DFT results

ordered BaZr0.5Ti0.5O3 in Fm-3m, cubic, -1.5% axial strain in the [110] direction
functional: WC
theoretical minimum vertical band gap: 2.378 eV

ordered W0.5Mo0.5SSe in R3m, rhombohedral, pressure: 1 GPa
functional: PBE+D3(BJ)
theoretical minimum vertical band gap: 1.521 eV
expt.: W0.5Mo0.5SSe (alloy, P63/mmc): optical gap 1.74 eV (nanostructure, UV-Vis absorbance)

Ga4Se3S in P3m1, -2% biaxial strain in the (0001) plane
functional: HSEsol
theoretical minimum vertical band gap: 2.196 eV

beta-stannous fluoride in P212121, orthorhombic, +1% axial strain in the [100] direction
functional: GLLB-SC
theoretical minimum vertical band gap: 5.773 eV

Ba4HfO6 in R-3c, rhombohedral
functional: PW91
theoretical minimum vertical band gap: 3.058 eV

Sn2PbSeTe2 in P3m1, trigonal
functional: DFT-PBE
theoretical minimum vertical band gap: 0.219 eV

Ba2LaTaO6 in Pmm2, orthorhombic, pressure: 4 GPa
functional: HSE06@PBE
theoretical minimum vertical band gap: 4.465 eV

ordered Sc0.5Al0.5N in P3m1, trigonal, pressure: 5 GPa
functional: PBE0
theoretical minimum vertical band gap: 5.466 eV

rocksalt sodium fluoride
functional: DFT-PBEsol
theoretical minimum vertical band gap: 6.118 eV
expt.: band gap 11.5 eV

ordered Zr0.5Hf0.5O2 in P21/m, monoclinic, pressure: 6 GPa
functional: MS2
theoretical minimum vertical band gap: 4.658 eV

ordered Mg0.4Cd0.6S0.8Se0.2 in R3m, rhombohedral
functional: mBJ
theoretical minimum vertical band gap: 2.955 eV

Sr2InVO6 in Fm-3m, cubic, [110], [001] shear strain component = +1.5%
functional: DFT-PBEsol
theoretical minimum vertical band gap: 1.737 eV

GeTiO4 in Cmmm, orthorhombic, using the GeSiO4 cell parameters
functional: mBJ
theoretical minimum vertical band gap: 2.823 eV

tetragonal zirconia, +3.6% equibiaxial strain in (001), other strain components zero
functional: DFT-PBEsol
theoretical minimum vertical band gap: 3.497 eV
expt.: ZrO2 (tetragonal, P42/nmc): smallest direct gap 5.87 eV (film, nanostructure, 5 nm layers in Al2O3 nanolaminate, Al2O3 absorption subtracted, optical transmission and reflection)

ordered RbTa0.5Nb0.5O3 in P4/mmm, tetragonal, using the K2TaNbO6 cell parameters
functional: HSE06@PBE
theoretical minimum vertical band gap: 3.858 eV

ordered Sn0.25Si0.75 in Fmm2, orthorhombic, [100], [001] shear strain component = +5.4%
functional: rSCAN
remark: doubtful: the gap is so narrow that the bands may be crossed or inverted
theoretical minimum vertical band gap: 0.348 eV

tellurium dioxide in Pmc21, orthorhombic
functional: GW (G₀W₀@PBE)
theoretical minimum vertical band gap: 4.279 eV
expt.: TeO2 (alpha-TeO2 (paratellurite), P41212): smallest direct gap 3.79 eV (powder, diffuse reflectance spectroscopy)

ordered Sn0.25Si0.25Ge0.5O2 in P2/m, monoclinic, [001], [010] shear strain component = +2.25%
functional: HSE06@PBE
theoretical minimum vertical band gap: 3.203 eV

spinel cadmium thioaluminate
functional: HSE06@PBE
theoretical minimum vertical band gap: 3.517 eV
expt.: CdAl2S4 (tetragonal, I-4): band gap 4.2 eV (approximate)

ordered MoSe0.5Te1.5 in P3m1, trigonal
functional: DFT-HSE06
theoretical minimum vertical band gap: 1.210 eV

Nb4SiSe4, 2D slab
functional: PBE0@PBE
remark: doubtful: the step to a band edge, which was taken from another method's bands, may not hold here
theoretical minimum vertical band gap: 0.817 eV

cubic zinc sulfide, [001], [110] shear strain component = +2.25%
functional: DFT-HSE06
theoretical minimum vertical band gap: 3.395 eV
expt.: unstrained ZnS (cubic, F-43m): band gap 3.8 eV (single crystal)

HfSnO4 in Cmmm, orthorhombic, +3% equibiaxial strain in (001)
functional: GW (G₀W₀@PBE)
theoretical minimum vertical band gap: 3.422 eV

Cs5Sr2Bi3 in I4/mmm, tetragonal
functional: DFT-HSE06
theoretical minimum vertical band gap: 0.379 eV

ordered Sn0.25Si0.75C in P-43m, cubic, -0.5% axial strain in the [111] direction
functional: MS2
theoretical minimum vertical band gap: 1.965 eV

CdI2-type magnesium iodide
functional: HSE06@PBE
theoretical minimum vertical band gap: 4.746 eV

ordered In0.25Ga0.25Al0.5N in P3m1, trigonal
functional: DFT-r2SCAN
theoretical minimum vertical band gap: 1.398 eV

MoSTe in Cm, +4.5% uniaxial strain along [001]
functional: DFT (LDA)
theoretical minimum vertical band gap: 0.822 eV

Sr3PbF8 in Cmmm, orthorhombic, using the Ca3PbF8 cell parameters
functional: HSE06@PBE
theoretical minimum vertical band gap: 6.508 eV

BiNbBr8 in C2/m, +1.5% biaxial strain in the (001) plane, other dimensions held
functional: PBE+D3(BJ)
theoretical minimum vertical band gap: 0.387 eV

ordered Sn0.125Si0.875C in P3m1, trigonal, [11-20], [0001] shear strain component = +6.75%
functional: GFN1-xTB (tight binding)
theoretical minimum vertical band gap: 2.248 eV

ordered Mg0.75Zn0.25O in P4/mmm, tetragonal
functional: DFT (LDA)
theoretical minimum vertical band gap: 3.870 eV